Formula, Space group, Method, Remark, Result, experimental value
AcAlTeO6, "P-31c, trigonal", r2SCAN meta-GGA, -, valence-band separation Ev1 − Ev2 0.00 eV, -
titanium silicide Ti5Si3, "I4/mcm, tetragonal", r2SCAN meta-GGA, -, cell volume per atom 15.4 Å³/atom, Ti5Si3 (P63/mcm): volume = 15.57 Å³/atom (diffraction)
lanthanum copper phosphide La2Cu6P5, "I4/mmm, tetragonal", r2SCAN meta-GGA, -, average interband contribution to Im(ε) in the 800–2500 nm range 27, -
CdGa2TeO6, "C2/c, monoclinic", r2SCAN meta-GGA, -, Vzz(Te) -35.3 ×10²¹ V/m²; EFG asymmetry parameter η at the Te site 0.53, -
CaMg4Au5, P4/mmm, r2SCAN meta-GGA, -, 450 nm reflectance 82 %; 550 nm reflectance 79 %; 633 nm reflectance 78 %; 650 nm reflectance 78 %, -
magnesium gallium germanide Mg2GaGe, "Amm2, orthorhombic", r2SCAN meta-GGA, -, average Bader volume of Mg 7.0 Å3; average Bader volume of Ga 30.8 Å3; average Bader volume of Ge 34.1 Å3, -
intermetallic Ca3Zn8In, "R3m, rhombohedral", r2SCAN meta-GGA, -, electronic density of states at the Fermi level N(EF) 0.38 per eV per atom, -
Sc8P3Te4S, "R-3m, rhombohedral", r2SCAN meta-GGA, -, plasma frequency ωp 3.10 eV; root-mean-square Fermi velocity 4.20 ×10⁵ m/s; ρλ 23.1 ×10⁻¹⁶ Ω m²; smallest principal plasma frequency 1.86 eV; maximum Drude plasma frequency 3.56 eV; figure of merit ρλ along the optimal transport axis 17.8 ×10⁻¹⁶ Ω m², -
sodium molybdenum rhenium oxide Na2MoReO6, "P2_1/c, monoclinic", r2SCAN+U, -, calculated direct gap Eg^dir 0.73 eV; calculated Eg (with SOC) 0.58 eV, -
cesium lead niobium bromide Cs2PbNb6Br18, "R-3, rhombohedral", r2SCAN+rVV10, -, cell volume per atom 28.8 Å³/atom, -
NaAg2RhF6, R-3, r2SCAN meta-GGA, -, E_f -1.84 eV per atom, -
potassium gold germanide K3AuGe4, "Pmmn, orthorhombic", r2SCAN meta-GGA, -, "number of electrons in occupied 3p states per K atom 6.0; potassium 3p band centre (filled states only, valence band top at zero) -14.87 eV; number of electrons in occupied 5d states per Au atom 9.7; gold 5d band centre (filled states only, valence band top at zero) -4.23 eV; number of electrons in occupied 4s states per Ge atom 1.6; germanium 4s band centre (filled states only, valence band top at zero) -7.27 eV", -
Cu3GeSe2S2, C2, r2SCAN meta-GGA, -, (ρλ)_max (worst transport axis) 22.4 ×10⁻¹⁶ Ω m², -
intermetallic NiCuZn2, "P4/mmm, tetragonal", r2SCAN meta-GGA, -, free-carrier plasma energy without interband screening 7.40 eV; minimum unscreened plasma energy over polarizations 6.65 eV; lowest bulk plasmon energy 12.51 eV; LSPR quality factor −ε′/ε″ (λ = 633 nm) 1.1; absorptance averaged over the solar spectrum in the opaque limit 29 %; visible transmittance T_vis at a film thickness of 10 nm 41 %, -
hafnium titanium nitride HfTi4N6, "Cmcm, orthorhombic", r2SCAN meta-GGA, -, (ρλ)_max (worst transport axis) 52.1 ×10⁻¹⁶ Ω m², -
ordered In0.5Al0.5Se, "C2/c, monoclinic", r2SCAN+rVV10, -, calculated Eg 0.35 eV, -
Na3Li3Fe2F12 fluoride garnet, -, r2SCAN+U, -, bulk modulus 48 GPa, -
lanthanum nickel iridium antimonide La2NiIr3Sb4, "P-4m2, tetragonal", r2SCAN meta-GGA, -, volume-normalised absorption cross-section of a small spherical particle in water over 400–700 nm 17 μm²/μm³; volume-normalised absorption cross-section of a small spherical particle in water over 700–1350 nm 8.5 μm²/μm³, -
rubidium chromium telluride RbCrTe2, "P-3m1, trigonal", r2SCAN+rVV10 shifted to the HSE06 gap, -, calculated energy difference ΔE (absorption onset minus band gap) 0.71 eV; photon energy hν at the 10 per micron onset of direct absorption 1.72 eV; direct contribution to the absorption coefficient at 589 nm 33 per μm; ideal PCE at 0.5 μm absorber thickness (direct transitions only) 14.0 %, -
Mn6C2N, P-31m, r2SCAN meta-GGA, -, average interband contribution to Im(ε) in the 800–2500 nm range 29, -
Ti2Ir2PdCuAl2, "P-4m2, tetragonal", r2SCAN meta-GGA, -, cell volume per atom 14.2 Å³/atom, -
RhIrCu, P63mc, r2SCAN meta-GGA, -, density of states at the Fermi level with spin-orbit coupling 0.85 per eV per atom; cohesive energy Ec including the spin-orbit interaction 5.13 eV per atom, -
intermetallic LaRu2Al5, "Immm, orthorhombic", r2SCAN meta-GGA, "metallic, and in good metals electrons carry most of the heat", K/G 2.38; longitudinal speed of sound 5.15 km/s; transverse speed of sound 2.67 km/s; Debye sound velocity vD 2.99 km/s; Debye temperature θD 339 K; theoretical minimum κL 0.84 W/m·K, -
C40H24S2, "P-1, triclinic", r2SCAN+rVV10, -, me* 1.20 m0, -